Computed values

Na₅Ir₂(HF₂)F₁₀ (C2, No. 5), spin polarisation off; r²SCAN; E_f -2.26 eV/atom
Li₃RhHg₄ (Im3̄m, No. 229); r²SCAN; E_f -0.29 eV/atom
ThPd₅ (Cmmm, No. 65); r²SCAN; E_f -0.70 eV/atom
A15 Nb₃Sn; PBEsol; E_f -0.21 eV/atom; vs observed: NbSn0.3333 (alloy, Pm-3n): formation enthalpy = -21.59 kJ/mol (298 K, Knudsen effusion mass spectrometry at high temperature)